First-principles data

Compound; Space group; Case; observed; Method; Result
MoSi2-type Ti2Zn; -; -; a = 3.04, c = 10.7 Å (MoSi2 type); PBE; "density 5.465 g/cc; ⟨d_NN⟩ 2.774 Å; cell length a 3.004 Å; unit cell dimension c 10.85 Å; average distance from the Ti site to its 12 nearest neighbors 2.866 Å"
1T-hafnium(IV) selenide; P-3m1, trigonal; -; density = 7.46 g/cm³, a = 3.733, c = 6.146 Å (C6); PBE+D3(BJ); "density 7.696 g/cc; ⟨d_NN⟩ 2.666 Å; cell length a 3.713 Å; unit cell dimension c 6.081 Å; average distance from the Se site to its 3 nearest neighbors 2.666 Å"
tetragonal SrNi2As2; I4/mmm, tetragonal; -; a = 4.148, c = 10.231 Å (ThCr2Si2-type collapsed tetragonal, single crystal, 300 K, single-crystal XRD); PBEsol; "density 6.853 g/cc; ⟨d_NN⟩ 2.527 Å; cell length a 4.117 Å; unit cell dimension c 10.15 Å; average distance from the Ni site to its 4 nearest neighbors 2.351 Å"
ErTaO4; I-4m2; -; -; PBEsol; "density 7.891 g/cc; ⟨d_NN⟩ 2.009 Å; cell length a 3.987 Å; unit cell dimension c 10.91 Å; average distance from the Ta site to its 6 nearest neighbors 1.997 Å"
PbSiCSn; R3m; -; -; r2SCAN+rVV10; "density 7.320 g/cc; ⟨d_NN⟩ 2.224 Å; cell length a 3.288 Å; unit cell dimension c 53.23 Å; first-shell ⟨d⟩ at the Pb site 3.145 Å"
monoclinic Sc2In3BN6; Cm, monoclinic; -; -; PBE; "density 5.675 g/cc; ⟨d_NN⟩ 1.987 Å; cell length a 17.17 Å; lattice parameter b 3.101 Å; unit cell dimension c 6.072 Å; interaxial angle β in the conventional cell 106.7 degrees"
orthorhombic BaSrRu2O6; Pmma, orthorhombic; Pmma-ordered, unlike-pair fraction 67%; -; PBEsol; "density 7.099 g/cc; ⟨d_NN⟩ 2.097 Å; cell length a 7.876 Å; lattice parameter b 5.555 Å; unit cell dimension c 5.593 Å"
cubic perovskite sodium metatantalate; -; -; "a = 3.89 Å (E2_1 (perovskite type)); NaTaO3 (perovskite type, Pnma): density = 7.119 g/cm³ (X-ray cell volume)"; PBEsol; "density 6.791 g/cc; ⟨d_NN⟩ 2.138 Å; cell length a 3.949 Å; average distance from the Na site to its 12 nearest neighbors 2.793 Å"